Simulation summary

At the BEEF-vdW level, Sb2O3 in P21/m shows a calculated Eg^dir of 3.107 eV. Experimentally, Sb2O3 (orthorhombic, Pccn) has an optical gap of 3.3 eV.

At the HSE06 level, Ba2C3 in Pnnm shows a calculated Eg^dir of 1.662 eV and a hole effective mass mh* harmonically averaged over directions of 0.933 m_0.

At the HSE06 level, rhombohedral Na2KP in R3m shows a calculated Eg^dir of 0.645 eV.

According to HSE06@PBE, cubic TaLiO3 in Fd-3m has a calculated Eg^dir of 4.645 eV. Experimentally, TaLiO3 (R3c) has a smallest direct gap of 4.9 eV (298 K).

At the SCAN level, monoclinic Si2H7NS in Cc (biaxial ε∥ = +1.5%, (001) plane) shows a calculated Eg^dir of 3.359 eV.

At the r2SCANh level, Sr3Ca3As4P2 in P-62m shows a calculated Eg^dir of 1.807 eV.

According to r²SCAN, orthorhombic N3Cl in Cmc21 has a calculated Eg^dir of 2.759 eV.

At the B1WC level, tetragonal PdRuHf2P2 in P-4m2 shows a calculated Eg^dir of 1.712 eV.

According to GW (G0W0@r2SCAN), rhombohedral MgCd3Se4 in R3m has a calculated Eg^dir of 1.947 eV.

According to PBEsol, karrooite (Ti2MgO5) has a calculated Eg^dir of 2.835 eV. In experiments on it, the band gap is 3.6 eV (298 K).

According to GW (G0W0@r2SCAN), tetragonal TiZrO4 in P-421m (+1% axial strain in the [001] direction) has a calculated Eg^dir of 3.963 eV. When unstrained TiZrO4 (alloy, Pbcn) is measured, the band gap is 3.65 eV (diffuse reflectance at room temperature).

According to DD-r2SCANH, trigonal Zn2MgO3 in P-3m1 has a calculated Eg^dir of 4.221 eV. In experiments on Zn2MgO3 (alloy, P63mc), the band gap is 3.99 eV (film, optical transmission).